crystal & space group & functional & volume per atom [Å^3/atom] & lab value \\
\hline
CdAs & Pbca & PET-OMAD-S (machine-learned potential) & 23.3 & - \\
rock-salt LaN & - & DFT-PBEsol & 18.1 & volume = 18.50 Å³/atom (diffraction) \\